DFT results

* orthorhombic SnZrS<sub>3</sub> (space group No. 62): RPBE (remark: it relaxed far from the starting structure) theoretical band gap 1.38 eV [measured: band gap 1.21 eV (powder, optical measurement)]